{"formula": "Cu2NiSnS4 (copper nickel tin sulfide)", "sg": "I-4", "xc": "TASK", "density of states within about 0.2 eV of the Fermi level [states/eV per atom]": 0.454, "spin polarisation near the Fermi level [%]": -80.79, "largest spin moment on one atom [μB]": 1.170}
{"formula": "ZrAgCu4", "sg": "F-43m", "xc": "DFT (PBEsol)", "phonon-limited resistivity at 300 K [μΩ cm]": 32.6}
{"formula": "Zr5TiSn2", "sg": "I4/mmm", "xc": "HSE06 hybrid DFT", "formation energy [eV per atom]": -0.35}
{"formula": "argutite (germanium dioxide)", "xc": "DFT-LDA", "static dielectric constant": 13.3, "experiment": "static permittivity 14.5 (single crystal, in the basal plane, infrared reflectance)"}
{"formula": "Cs2CaS2O8", "sg": "R-3m", "xc": "mBJ", "remark": "doubtful", "electron effective mass [electron masses]": 2.95}
{"formula": "ScTiRe4", "sg": "F-43m", "case": "on the lattice of ScTiMn4", "xc": "optB88-vdW", "density of states within about 0.2 eV of the Fermi level [states/eV per atom]": 0.817}
{"formula": "TiVC", "sg": "I41md", "xc": "r2SCAN meta-GGA", "density of states within about 0.4 eV of the Fermi level [states/eV per atom]": 0.658}
{"formula": "ZrSe2I2", "sg": "C2/m", "xc": "HSE06+D3(BJ)", "lowest optical phonon at the zone centre (negative if imaginary) [cm⁻¹]": 49.31}
{"formula": "InAl4P5", "sg": "R3m", "case": "at 3 GPa", "xc": "HSE06 hybrid DFT", "volume [Å³ per atom]": 20.8}
{"formula": "YAl2N3", "sg": "Imm2", "xc": "r2SCAN meta-GGA", "density [g/cm³]": 4.075, "mean distance to the nearest neighbour [Å]": 1.943, "lattice constant a [Å]": 3.275, "lattice constant b [Å]": 10.07, "lattice constant c [Å]": 4.568, "mean distance from the Y site to its 4 nearest neighbours [Å]": 2.256}
{"formula": "CdHg2ZnTe4", "sg": "P-4m2", "case": "+2% biaxial strain in the (110) plane", "xc": "r2SCAN meta-GGA", "energy relative to the unstrained cell [meV/atom]": 3.568, "mean in-plane stress, positive in tension [GPa]": 0.837}
{"formula": "Ba5SrS2Se4", "sg": "C2/m", "xc": "HISS", "calculated band gap [eV]": 3.23}